Computed values

At the PBEsol level, CdMg3S2Se2 (Cmm2) shows a unit-cell edge length a of 8.244 Å, a unit-cell parameter b of 8.255 Å, a length of lattice vector c of 5.826 Å, a theoretical density of 3.412 g/cm³ and a mean nearest-neighbor separation of 2.495 Å.
At the MACE-MPA-0 (machine-learned potential) level, Zr8O13 (R-3) shows a C44 of 40.64 GPa, a VRH Poisson's ratio of 0.409, a longitudinal acoustic velocity (polycrystalline average) of 6.084 km/s, a speed of sound (shear waves, polycrystal) of 2.385 km/s and a Debye temperature from elastic constants of 329.6 K.
At the PBE level, Pb2SSe (R-3m) shows a theoretical density of 7.661 g/cm³, a mean nearest-neighbor separation of 3.035 Å, a unit-cell edge length a of 4.318 Å, a length of lattice vector c of 21.16 Å and a shortest distance between lead and a neighbouring atom of 3.015 Å.
At the SevenNet-0 (machine-learned potential) level, BaCuOF (P4/nmm) (remark: without LO-TO splitting) shows a highest-frequency Γ mode without LO–TO splitting of 321 cm^-1.
According to HSE06@PBE, Sn2Ge3SiN8 (Cm) (-1.2% uniaxial strain along [001]) has a calculated energy gap of 2.42 eV.
According to HSE06@PBE, a nanosheet of In2TeSe (remark: doubtful) has a VBM depth below vacuum of 5.83 eV.
According to PBE, layered LCO has a cell volume per atom of 8.3 Å³ per atom. Experiment gives it a volume of 8.04 Å³/atom (298 K, diffraction).
At the AM05 level, strontium hafnium selenide (SrHfSe3) (P4mm) (remark: doubtful: it includes the strain energy of another functional's geometry) shows a formation energy from the elements of -1.42 eV per atom.
At the PBE level, hexagonal cadmium telluride shows a bulk elastic modulus of 35 GPa. In the lab, CdTe (F-43m) shows a bulk modulus of 42.4 GPa.
According to PET-MAD-S 1.6 (machine-learned potential), Zn2SnPCl3 (P4/mmm) has a cell volume per atom of 21.9 Å³ per atom.
At the PBE level, YSc4GaN6 (C2) shows a theoretical density of 4.939 g/cm³, a mean nearest-neighbor separation of 2.227 Å, a unit-cell edge length a of 5.581 Å, a unit-cell parameter b of 9.656 Å, a length of lattice vector c of 5.591 Å and a lattice parameter β (conventional cell) of 109.5 deg.
According to optB86b-vdW, YMn6Sn4Ge2 (P6/mmm) has a net magnetic moment μ of 0.93 Bohr magnetons per atom. Experiment gives YMn6Sn4Ge2 (P6/mmm) a saturation moment per atom of 0.9846 μB (hexagonal, Ge on 2c, single crystal, 1.8 K, DC magnetization).
According to PBE, Sc2Mn9Co3P7 (Pm) has a cell volume per atom of 12.1 Å³ per atom.
At the revPBE level, CoAu2Cu (C2/m) (at 3 GPa) shows a near-Fermi-level density of states (DOS, window half-width ≈ 0.2 eV) of 0.928 states/eV per atom, a near-E_F spin polarization of -70.41 % and a maximum site-projected spin moment of 1.734 μ_B.
According to MACE-MPA-0 (machine-learned potential), GeTiO3 (Pm-3m) has a longitudinal acoustic velocity (polycrystalline average) of 7.061 km/s, a speed of sound (shear waves, polycrystal) of 3.551 km/s and a Debye temperature from elastic constants of 521.1 K.
According to GFN1-xTB (tight binding), TaMo3S8 (P-6m2) has a bulk elastic modulus of 55 GPa.